Calculated properties

crystal, space group, system, method, remark, ionization potential [eV], observed
orthorhombic ordered Mg0.8Zn0.2O, Immm, "(010) surface plane, t_film = 4.2 Å", LDA, -, 5.28, -
Hf3SeS5, -, freestanding sheet, revPBE, -, 6.09, -
alpha-SnSe, Pnma, "freestanding sheet, layer count 3", optB88-vdW, -, 4.72, "SnSe (orthorhombic (GeS-type, Pnma)): ionisation energy = 4.92 eV ((100) face, XPS secondary cut-off)"
rhombohedral ordered HgSe0.5Te0.5, R3m, "(11-20) surface plane, t_film = 6.7 Å", GGA-PBEsol, -, 5.07, -
orthorhombic Li2GeO3, Cmc21, "(100) surface plane, t_film = 14.4 Å", RPBE, -, 6.06, -
Sb4S3Te3, Cm, "sheet, 2 layers", r2SCAN+D3(BJ)-ATM, doubtful, 5.91, -
InSb, -, "(110) surface plane, t_film = 14.1 Å", r²SCAN, -, 4.75, "ionisation energy = 4.77 eV (single crystal, (110) face, photoelectric threshold)"
trigonal Sn3STe2, P-3m1, "(10-10) surface plane, t_film = 7.5 Å", r²SCAN, -, 5.06, -